Computed values

Formula	Space group	Functional	Remark	Formation enthalpy [eV per atom]	lab value
filled skutterudite LaRu4P12	-	LDA	-	-0.80	-
pyrochlore Y2Ti2O7	-	HSE06+D3	-	-3.57	formation enthalpy = -3874 kJ/mol (298 K)
gamma'-MoC	P63/mmc	HSE06+D3	-	0.10	MoC (phase not stated): formation enthalpy = -2 kcal/mol (298 K)
NaGe3P3	Pmc2_1	HSE06	-	-0.20	-
Nd2Zr2O7	Fd-3m	B3LYP	-	-3.79	formation enthalpy = -4122 kJ/mol (298 K)
BaH2	Pnma	HSEsol	-	-0.63	formation enthalpy = -178.7 kJ/mol (single crystal, 298 K)
Ag5IO6	R-3c	PBEsol	-	-0.19	-
delafossite LaCuO2	-	HSEsol	-	-2.46	-
B2 ScRh	Pm-3m	r2SCAN+D3	-	-1.09	formation enthalpy = -189 kJ/mol (powder, direct synthesis calorimetry)
spinel CdCr2Se4	Fd-3m	HSE06	-	-0.86	-
Ba6SbB3S12	P2_1/c	RPBE	it relaxed far from the starting structure	-1.37	-
NiPS3	C2/m	revPBE	it relaxed far from the starting structure	-0.21	-